{"compound": "Ag3ClBr2", "space_group": "No. 164", "system": "Hg_Ag (next to 3 Br and 3 Cl), substituted fraction x = 1/12", "method": "PBE+D4", "remark": "doubtful", "total magnetic moment per cell [μ_B]": 0.009, "highest spin magnetic moment among all atomic sites [μ_B]": 0.003}
{"compound": "La3Sn", "space_group": "No. 221", "system": "(111) surface plane, film thickness 8.7 Å", "method": "DFT-PBE", "work function [eV]": 2.99}
{"compound": "gallium monosulfide (GaS)", "space_group": "No. 166", "experiment": "a = 3.605, c = 23.45 Å (3-layer polytype, powder X-ray diffraction); GaS (P63/mmc): density 3.86 g/cm³ (298 K)", "method": "r2SCAN+D3(BJ)", "cell length a [Å]": 3.586, "unit-cell parameter c [Å]": 23.18, "D_calc [g/cm^3]": 3.929, "mean NN distance [Å]": 2.329, "average interlayer spacing [Å]": 7.725}
{"compound": "SiC", "space_group": "P-6m2", "system": "(11-20) surface, 9.3 Å film", "experiment": "SiC (phase not stated): mean surface energy 2.8 J/m² (ceramic)", "method": "DFT-PBE", "specific surface energy [J m⁻²]": 1.72}